When CoCl2 (R-3m) is measured, the optical gap is 3.35 eV (single crystal, charge-transfer absorption edge). At the r2SCAN+U+rVV10 level, CoCl2 (space group P42/nmc) shows a theoretical least direct gap of 3.24 eV. In experiments on KBF4 (Pnma), the density is 2.505 g/cm³ (293 K). At the r2SCAN0 level, KBF4 (space group I41/a) shows a theoretical least direct gap of 11.79 eV and a density of 2.64 g/cm³. According to DFT-r2SCAN, Cs2TlMoF6 (space group Fm-3m) has a theoretical least direct gap of 2.67 eV. At the PBE+U level, YCrO4 (space group I41/amd) shows a theoretical least direct gap of 0.66 eV. At the DFT-HSE06 level, Fe6Li7O13 (space group P1) shows a theoretical least direct gap of 1.59 eV and a density of 4.25 g/cm³. According to DFT-HSE06, PbSr4O5 (space group P21/m) has a theoretical least direct gap of 3.89 eV. According to r2SCAN+D4, N5S5Cl (space group C2/c) has a theoretical least direct gap of 1.53 eV. According to DFT-HSE06, AuNaI2 (space group P-42m) has a theoretical least direct gap of 2.08 eV.